ilmenite-type VCuO₃ (R3̄, No. 148) | r2SCAN meta-GGA | volume: 9.9 Å³/atom
ordered In₀.₅Al₀.₅O (R32, No. 155) | r2SCAN meta-GGA | volume: 14.1 Å³/atom
Zr₂NaTe₃ (R3m, No. 160) | r2SCAN meta-GGA | volume: 26.5 Å³/atom
ThCeSi₄ (P6/mmm, No. 191) | DFT (PBE) | volume: 20.1 Å³/atom
AuPtKO₄ (Pnma, No. 62) | r2SCAN meta-GGA | volume: 16.0 Å³/atom
GaNiNb (Cmcm, No. 63) | r2SCAN meta-GGA | volume: 13.9 Å³/atom
PtK₂Te (Cmcm, No. 63) | r²SCAN+rVV10 | volume: 29.7 Å³/atom
W₂KO₆ (Fd3̄m, No. 227) | r2SCAN meta-GGA | volume: 15.1 Å³/atom
TlBS2 (R-3c) | r²SCAN+rVV10 | volume: 24.0 Å³/atom [measured: TlBS2 (R-3m): volume 20.49 Å³/atom (diffraction)]
Ba₂Na₃N (P3̄m1, No. 164) | r2SCAN meta-GGA | volume: 37.2 Å³/atom
MgLiF₃ (R3̄, No. 148) | DFT (PBEsol) | volume: 10.2 Å³/atom
NaLiCu2O4 (P-1) | DFT (PBEsol) | volume: 10.5 Å³/atom
ThCdN₂ (R3̄m, No. 166) | r2SCAN meta-GGA | volume: 19.6 Å³/atom
La3Sb (P63/mmc) | r2SCAN meta-GGA | volume: 31.7 Å³/atom
Sn₂K (P3̄m1, No. 164) | r2SCAN meta-GGA | volume: 36.7 Å³/atom
titanium monosilicide (TiSi) (P2₁3, No. 198) | DFT (PBE) | volume: 15.4 Å³/atom